Formula, Space group, System, Functional, Remark, Result, expt.
SnZrS2Se2, #12, -, rev-vdW-DF2, -, energy of formation -0.90 eV per atom, -
Mg3Hg3S4Se2, #156, -, M11-L, -, hole mass (harmonic mean over directions) 0.561 m_e, -
SrHfSe3, Amm2, on the lattice of BaHfSe3, DFT (PBEsol), -, onset of strong absorption (10 per μm) 1.309 eV; reflectance at 589 nm 38.33 %; refractive index at 589 nm 3.657; extinction coefficient at 589 nm 1.426; refractive index at 193 nm 2.047; extinction coefficient at 193 nm 2.096, -
Pb2Sc2S3Po2, P-3m1, -, rVV10, -, bulk modulus 38 GPa, -
MgNb2Pt4Zn, #166, -, DFT (PBEsol), -, volume 15.8 Å³ per atom, -
HfCrAl6, #123, spins parallel, hybrid DFT (HSE06), -, calculated band gap 0.00 eV, -
Nb2SiC, #194, -, DFT (r2SCAN), -, volume 13.9 Å³ per atom, -
Re7Fe, #225, on the lattice of Mn7Fe, DFT (PBEsol), -, density of states within about 0.2 eV of the Fermi level 0.597 states/eV per atom; shear modulus (Hill average) 451.9 GPa; Young's modulus (Hill average) 1211 GPa; elastic constant C11 1631 GPa; elastic constant C12 1070 GPa; elastic constant C44 622.0 GPa, -
Al5As4Bi, #82, -, hybrid DFT (HSE06), -, elastic constant C33 106.0 GPa; elastic constant C44 51.89 GPa; Poisson's ratio (Hill average) 0.255; longitudinal speed of sound in a polycrystal 5.295 km/s; transverse speed of sound in a polycrystal 3.037 km/s; elastic Debye temperature 346.3 K, -
WSbBi, #12, -, MACE-MPA-0 (machine-learned potential), doubtful: it includes the strain energy of another functional's geometry, energy of formation 0.22 eV per atom, -
YLuC3N6, R3, -, hybrid DFT (HSE06), -, volume 15.8 Å³ per atom, -
Ag2HgSiSe2Te2, #8, Cm order with 50% unlike pairs, DFT (r2SCAN), -, volume 28.6 Å³ per atom, -
LaRh6Ge4, P-6m2, -, LDA+SOC, -, density of states within about 0.4 eV of the Fermi level 0.427 states/eV per atom, -
PdGeS2Se, #12, -0.75% biaxial strain in the (010) plane, r²SCAN+rVV10, -, volume 22.1 Å³ per atom, -
ZrSc5AlAs2, #38, -, PET-MAD-S 1.6 (machine-learned potential), -, bulk modulus 78 GPa, -
TiAlN2, #51, -, DFT (r2SCAN), -, density 4.048 g/cm³; mean distance to the nearest neighbour 1.930 Å, -
Rb2AgCuTe2, #187, -, SevenNet-0 (machine-learned potential), -, volume 33.9 Å³ per atom, -
SrAg2Si2, #139, -, DFT (r2SCAN), -, lattice constant a 4.390 Å; lattice constant c 10.48 Å; density 5.913 g/cm³; mean distance to the nearest neighbour 2.646 Å; shortest distance from Ag to its first shell of neighbours 2.635 Å; longest distance from Ag to its first shell of neighbours 2.635 Å, "a = 4.383, c = 10.464 Å (X-ray powder diffraction), density 5.94 g/cm³ (ThCr2Si2 type, X-ray density, X-ray diffraction)"
hexagonal delafossite ScCuO2, -, +0.75% uniaxial strain along [0001], MACE-MPA-0 (machine-learned potential), -, volume 13.1 Å³ per atom, "unstrained ScCuO2 (P63/mmc): volume 12.74 Å³/atom (290 K, diffraction)"
Mo2CoAl3, #166, -, hybrid DFT (HSE06), -, calculated band gap 0.00 eV, -
NpSi, #11, "+4.5% biaxial strain in the (100) plane, other dimensions held", hybrid DFT (HSE06), -, density of states within about 0.4 eV of the Fermi level 0.559 states/eV per atom; largest spin moment on one atom 3.814 μB, -
ZnSeO4, I41/a, -, vdW-DF3-opt2, doubtful, hole mass (harmonic mean over directions) 2.458 m_e, -
ZrTaSTe3, #156, -1.5% biaxial strain in the (0001) plane, rVV10, -, volume 26.9 Å³ per atom, -
Y3MoO6, #148, +1% biaxial strain in the (10-10) plane, DFT (r2SCAN), "doubtful: a missing or small moment may come from starting with too little spin, or none", "density of states within about 0.4 eV of the Fermi level 0.543 states/eV per atom; energy relative to the unstrained cell -0.414 meV/atom; mean in-plane stress, positive in tension 0.545 GPa", -